At the HSE06 level, BST50 (P4mm) shows a calculated minimum vertical band gap of 3.693 eV. In the lab, BaSrTi2O6 (alloy, Pm-3m) shows a smallest direct gap of 3.96 eV (film, optical transmittance). At the HSE06 level, Pb2ZrSnO6 (Pmm2) (+1% equibiaxial strain in (001)) shows a calculated minimum vertical band gap of 3.918 eV, a harmonic average of the effective mass of holes over crystal directions of 0.977 m_0, an E_strained − E_unstrained of 2.515 meV per atom and an average in-plane stress (tensile positive) of 2.801 GPa.